{"formula": "tetragonal CoCuBaAs2(100) surface", "sg": "I-4m2", "case": "4.1 Å film", "xc": "PW91", "workfunction [eV]": 4.12}
{"formula": "tetragonal Al2GaPAs2", "sg": "I-4m2", "xc": "PBE+D3(BJ)", "average volume per atom [Å³ per atom]": 22.0}
{"formula": "orthorhombic TiGeSi", "sg": "Imm2", "xc": "PBE", "heat of formation [eV per atom]": -0.30}
{"formula": "tetragonal Al4NiCo2Pt", "sg": "P4/mmm", "xc": "PBE", "average volume per atom [Å³ per atom]": 12.5}
{"formula": "cubic In2AgNa3", "sg": "Fd-3m", "case": "neutral vacancy on the Ag sublattice (V_Ag), 24-atom cell", "xc": "PBEsol", "remark": "doubtful: the average over energy may be far from the value at the Fermi level itself, and can even change the other way", "electronic DOS in a window of about ±0.4 eV centered on the Fermi energy [states/eV per atom]": 0.357}
{"formula": "trigonal AlIn2As2Sb", "sg": "P3m1", "case": "substitutional Hg on the Al site (Hg_Al), 1 in 4", "xc": "PBEsol", "length of lattice vector a [angstrom]": 4.322, "c [angstrom]": 10.71, "mean dopant–neighbour distance over the 4 closest atoms [angstrom]": 2.725, "volumetric strain based on volume per atom [%]": 1.019}
{"formula": "r-BN", "sg": "R3m", "case": "sheet, 1 layer", "xc": "LDA (VWN)", "harmonic average of the effective mass of holes over crystal directions [m0]": 0.628}
{"formula": "W2MoS4Se2", "case": "Sb substituting for Se (next to 2 Mo and 1 W) in a sheet, 1 in 6", "xc": "PBE", "theoretical maximum gap around the Fermi energy [eV]": 1.563, "theoretical occupied-unoccupied gap [eV]": 0.000}
{"formula": "monoclinic NbHf3TiC5", "sg": "Cm", "case": "neutral vacancy on the Hf sublattice (V_Hf) (site 3 of 3), 30-atom cell, from the pure elements", "xc": "PET-OMat-S (machine-learned potential)", "defect formation enthalpy ΔH_f [eV]": 8.60}
{"formula": "cubic Fe", "sg": "Fm-3m", "xc": "vdW-DF-cx", "remark": "doubtful", "electronic DOS in a window of about ±0.4 eV centered on the Fermi energy [states/eV per atom]": 1.617}
{"formula": "antifluorite Na2O", "xc": "PBEsol", "heat of formation [eV per atom]": -1.22, "expt.": "formation enthalpy -414.22 kJ/mol (298.15 K)"}
{"formula": "InGaAl2N4", "sg": "Pm", "case": "neutral Al vacancy (site 1 of 2), 32-atom cell, from the pure elements", "xc": "PBE+D3", "remark": "doubtful: it includes the strain energy of another functional's geometry", "defect formation enthalpy ΔH_f [eV]": 8.96}
{"formula": "rhombohedral InSbSe3", "sg": "R3m", "case": "freestanding sheet, 2 layers", "xc": "rVV10", "theoretical band gap [eV]": 0.43, "expt.": "bulk InSbSe3 (Pnma): band gap 0.92 eV (optical measurement)"}
{"formula": "molysite (FeCl3)", "sg": "R-3", "case": "freestanding sheet, 2 layers", "xc": "LDA", "remark": "not the ground state", "theoretical band gap [eV]": 0.18}
{"formula": "anatase-type ZrO2", "sg": "I4_1/amd", "case": "substitutional P on the O site (P_O), 1 in 20", "xc": "PBEsol", "total spin magnetic moment of the cell [μB]": 1, "largest atomic spin magnetic moment [μB]": 0.367}
{"formula": "monoclinic Mg8S6SeTe", "sg": "Cm", "xc": "PBE", "average volume per atom [Å³ per atom]": 25.3}
{"formula": "monoclinic SnZnO3(001) surface", "sg": "C2/m", "case": "22.9 Å film", "xc": "PBE", "electron affinity χ [eV]": 6.09}
{"formula": "trigonal Mo2ReO9", "sg": "P-3m1", "xc": "PBEsol", "electronic DOS in a window of about ±0.4 eV centered on the Fermi energy [states/eV per atom]": 0.136}
{"formula": "rhombohedral Al2AgPd4Li", "sg": "R-3m", "case": "substitutional Cu on the Ag site (Cu_Ag), 1 in 4", "xc": "PET-OMat-S (machine-learned potential)", "substitutional energy [eV]": -0.39}
{"formula": "rhombohedral Zn4HgS5(11-20) surface", "sg": "R3m", "case": "7.7 Å film", "xc": "Stillinger-Weber (force field)", "surface formation energy [J/m^2]": 1.04}
{"formula": "tetragonal Ti3ZrN4(110) surface", "sg": "P4/mmm", "case": "6.5 Å film", "xc": "PBEsol", "surface formation energy [J/m^2]": 1.39}
{"formula": "orthorhombic Ni2Rb3KO4", "sg": "Amm2", "xc": "PBE+U", "largest atomic spin magnetic moment [μB]": 1.524}
{"formula": "hcp Hf", "sg": "P6_3/mmc", "xc": "LDA", "electronic DOS in a window of about ±0.2 eV centered on the Fermi energy [states/eV per atom]": 0.862}
{"formula": "WSSe", "case": "neutral vacancy on the S sublattice (V_S) in a sheet, 36-atom cell, from the pure elements", "xc": "SevenNet-l3i5 (machine-learned potential)", "defect formation enthalpy ΔH_f [eV]": 2.59}